DFT results

MgC2 in P4_2/mnm by MGGAC => calculated band gap 3.18 eV
tetragonal Nb5Ge3, -0.5% biaxial strain in the (100) plane by HSE06 => calculated band gap 0.00 eV; vs experimental value: unstrained Nb5Ge3 (I4/mcm): band gap = 0 eV (a metal, no gap)
Pt5Pd2Zn in I4/mmm by r²SCAN => calculated band gap 0.00 eV
PbRbBr3 in R-3c by HSE06 => calculated band gap 2.85 eV
PbGe2Cl6 in C2/m, -1% uniaxial strain along [100] by HSE06 => calculated band gap 3.68 eV
Ru4Ti3Mg in R-3m, +1% biaxial strain in the (0001) plane by HSE06 => calculated band gap 0.00 eV
RuV5Ge2 in P-4m2, -1.6% uniaxial strain along [100] by PBEsol => calculated band gap 0.00 eV
PS in P-3m1 by LDA (remark: doubtful: it relaxed to a cell whose proportions differ from the given one's by over 8%) => calculated band gap 0.00 eV
ordered Hf0.25Zr0.75Se3 in Cm, +3% uniaxial strain along [010] by r²SCANh => calculated band gap 1.39 eV
SnGeSeTe in Pm, +1.5% biaxial strain in the (001) plane by r²SCAN+rVV10 => calculated band gap 0.81 eV
RuSe2 in P-3m1 by HSE06 => calculated band gap 0.00 eV; vs experimental value: RuSe2 (Pa-3): optical gap = 1.0 eV (300 K, direct)
RhNaSe2 in R-3m by PBEsol => calculated band gap 0.49 eV
CdSnSb2 in Pmm2 by HSE06 => calculated band gap 0.00 eV
ordered Sn0.5Ge0.5O2 in Cm by HSE06 => calculated band gap 3.01 eV
Cu2SrSiS4 in I-42m by HSEsol => calculated band gap 2.46 eV; vs experimental value: Cu2SrSiS4 (trigonal): band gap = 3.04 eV
TaNiGa in P-62m, -1% biaxial strain in the (0001) plane by r²SCAN => calculated band gap 0.00 eV
Ir2Co3PtFe2 in Pmmm, on the lattice of Fe2PtPd3Ir2 by PBEsol => calculated band gap 0.00 eV
Sn2WS4Se2 in P-6m2 by optPBE-vdW => calculated band gap 0.00 eV
CdSn2Br6 in P-31m by mBEEF => calculated band gap 2.76 eV
Ca4N2HCl in R-3m by GW (G0W0 from r²SCAN) => calculated band gap 3.47 eV
Ga2HgHf in P4/mmm by HSEsol => calculated band gap 0.00 eV
Ag6AsPO8 in R3, -4.5% biaxial strain in the (10-10) plane, other dimensions held by MS-PBEl => calculated band gap 0.33 eV
TiSi2-type Al2Ru, +1% biaxial strain in the (001) plane by optB86b-vdW => calculated band gap 0.15 eV; vs experimental value: unstrained Al2Ru (Fddd): band gap = 0.3 eV (polycrystal, 95% dense, Arrhenius fit of resistivity above 500 K)
WMo2V8Hf in P3m1 by optPBE-vdW => calculated band gap 0.00 eV